Computed values

| formula | symmetry | system | functional | remark | result | measured |
|---|---|---|---|---|---|---|
| In$_{2}$Ni$_{3}$Se$_{2}$ shandite | - | point defect $\mathrm{Te_{Se}}$, 1 out of 8 | optB86b-vdW | doubtful: it includes the strain energy of another functional's geometry | substitution energy 0.73 eV | - |
| LiNbO3-type MgTiO3 | R3c | Na substituting for Mg, 1 in 8 | r2SCAN | - | lattice constant a 5.100 Å; lattice constant c 13.75 Å; mean distance from the doped site to its 6 nearest neighbours 2.280 Å; change in volume per atom 1.280 % | - |
| MnVSe3 | Pm | - | r2SCAN | - | largest spin moment on one atom 3.798 μB | - |
| rhombohedral AsCuGeTe | R3m | point defect $\mathrm{As_{i}}$[0], 28 atoms/cell | r²SCAN-L | - | density of states within about 0.4 eV of the Fermi level 0.381 states/eV per atom | - |
| Ba$_{3}$CuPd$_{3}$ | - | (001) surface slab, slab thickness of about 15 Å, surface indexed in the ordered cell | optB88-vdW | - | work function 1.85 eV | - |
| CsOsNO3 | Pnma | - | r²SCAN+D3(BJ)-ATM | - | volume 20.2 Å³/atom | volume 20.53 Å³/atom (diffraction) |
| trigonal C$_{2}$Hf$_{2}$NTa | P3m1 | - | LDA (VWN) | - | density of states within about 0.2 eV of the Fermi level 0.270 states/eV per atom | - |
| monoclinic AlSi$_{2}$Zr$_{2}$ | C2/c | (010) face, thickness t = 7.8 Å | r2SCAN | - | density of states within about 0.2 eV of the Fermi level 0.476 states/eV per atom | - |
| rhombohedral GaIn$_{2}$N$_{3}$ | R3 | point defect $\mathrm{Va_{Ga}}$[0] (site 1 of 2), 24 atoms/cell | r2SCAN | - | net spin moment of the cell 3 μB; largest spin moment on one atom 0.694 μB | - |
| rhombohedral InMg$_{2}$O$_{6}$Sb | R3 | - | HSE06 | - | lattice constant a 5.239 Å; lattice constant c 14.09 Å | - |
| cubic Al$_{2}$Pd | Fm-3m | - | PBEsol | - | density of states within about 0.4 eV of the Fermi level 0.396 states/eV per atom | - |
| InGa4P4As | Cm | Zn substituting for Ga (site 3 of 4), 1 in 12 | r²SCAN+rVV10 | - | substitution energy 0.95 eV | - |